- defect chalcopyrite zinc indium selenide, under biaxial strain of +1.5% in the (001) plane: r2SCAN a 5.834 Å, unit-cell edge length c 11.45 Å, theoretical density 5.204 g cm⁻³, mean NN distance 2.519 Å, shortest center-to-vertex distance in the Zn coordination polyhedron 2.482 Å, longest Zn bond length in the first coordination shell 2.482 Å [measured: unstrained ZnIn2Se4 (defect chalcopyrite, I-4): a = 5.711, c = 11.42 Å (298 K); unstrained ZnIn2Se4 (tetragonal, I-4): density = 5.443 g/cm³ (calculated from measured lattice constants)]
- NaCl-type yttrium monoarsenide: BLYP V/N 25.9 Å³ per atom [measured: volume = 24.21 Å³/atom (diffraction)]
- Na5LiF6 in C2/m, -1.5% uniaxial strain along [100], other dimensions held: PBE calculated lowest direct bandgap 6.369 eV
- CsTi₂P₂ in I4/mmm: SCAN (remark: doubtful: it includes the strain energy of another functional's geometry) formation energy per atom -0.93 eV/atom
- HfTi3O8 in Pm, -2% biaxial strain in the (001) plane: PBE CBM effective mass 2.24 m_e
- TaWTe₄, two-dimensional crystal, in-plane strain: +2%, biaxial: PBEsol electron work function 4.95 eV
- ordered Cd₀.₅Zn₀.₅O in P3m1, pressurized to 5 GPa: PET-OMAD-S (machine-learned potential) V/N 13.3 Å³ per atom
- scandium orthoaluminate in R3c, under biaxial strain of +1.6% in the (0001) plane: rigid-ion Morse (force field) total energy per atom referenced to zero strain 7.540 meV atom⁻¹, mean biaxial stress (tension positive) 7.373 GPa
- AlB2-type yttrium diboride, +2% biaxial strain in (0001), no Poisson relaxation: PBE softest optical mode frequency at q = 0 (negative if unstable) 334.2 cm⁻¹
- In2TeSe in R3m, -3% biaxial strain in the (0001) plane: PBE0@PBE calculated lowest direct bandgap 1.622 eV
- Ga3AlIn2N6 in P31m: r2SCAN (remark: without LO-TO splitting) highest-frequency Γ mode without LO–TO splitting 741 cm⁻¹
- ordered InAs₀.₄Sb₀.₆ in R3m: PET-OMat-S (machine-learned potential) C44 15.91 GPa
- ordered AlP₀.₅Sb₀.₅ in P4/mmm: PBEsol V/N 19.8 Å³ per atom
- ScInO3 in R-3: PBEsol CBM effective mass 0.44 m_e
- Mg₆S₂Se₃Te in P3m1: MACE-MPA-0 (machine-learned potential) softest optical mode frequency at q = 0 (negative if unstable) 29.47 cm⁻¹
- Ag3Sb in Pmm2, +2% biaxial strain in the (100) plane: PBEsol density of electronic states g(E) within roughly 0.2 eV on either side of the Fermi level 0.319 states/eV per atom
- RuPt in P-6m2, pressurized to 6 GPa: AM05 V/N 13.8 Å³ per atom
- Mn₅Si₃ in P6₃/mcm, fixed Nb₅Si₃ cell: PBE spin polarization near E_F -28.66 %, highest spin moment of any atom 3.212 Bohr magnetons
- ordered Ge₀.₃Si₀.₇ in Cm, +1.5% [001]/[010] shear strain: LDA total energy per atom referenced to zero strain 0.789 meV atom⁻¹, shear stress τ 0.823 GPa
- wurtzite magnesium selenide in P6₃mc: GLLB-SC hole effective mass (harmonic mean over directions) 0.675 m_e
- Sn₂Ge₂SeTe₃ in Cm, uniaxial ε_[001] = +1.5%, ε_⊥ = 0: GLLB-SC CBM effective mass 0.19 m_e
- Sm₂Co₂Pd in Pmc2₁: PBE a 3.912 Å, b 7.026 Å, unit-cell edge length c 7.002 Å
- zinc silicon nitride in P-6m2: LDA softest optical mode frequency at q = 0 (negative if unstable) -236.4 cm⁻¹
- tungsten diarsenide in I4/mmm: LDA density of electronic states g(E) within roughly 0.2 eV on either side of the Fermi level 0.639 states/eV per atom
- tin(II) oxide, two-dimensional crystal: LDA ionisation energy 5.77 eV
- Al₂PN in P-4m2: PBEsol V/N 14.8 Å³ per atom
- disilver selenide in Fm-3m, +2.4% biaxial strain in (001), no Poisson relaxation: PBE total energy per atom referenced to zero strain 7.816 meV atom⁻¹, mean biaxial stress (tension positive) 2.471 GPa
- cubic boron monophosphide: PBE compression modulus 161 GPa [measured: bulk modulus = 173 GPa (zinc blende, elastic measurements)]
- Sn₃V₂O₈, two-dimensional crystal, in-plane strain: +2.4%, biaxial: r²SCAN+rVV10 ionisation energy 5.92 eV
- Pt₆GaPb in P4/mmm: PET-OMAD-S (machine-learned potential) softest optical mode frequency at q = 0 (negative if unstable) 58.04 cm⁻¹
- NiAs-type molybdenum mononitride, under biaxial strain of +2% in the (0001) plane: PBEsol density of electronic states g(E) within roughly 0.2 eV on either side of the Fermi level 0.475 states/eV per atom, mean Fermi speed 6.849 10⁵ m/s, total energy per atom referenced to zero strain 16.19 meV atom⁻¹, mean biaxial stress (tension positive) 12.88 GPa
- HfZrN2 in P4/mmm: PBE compression modulus 260 GPa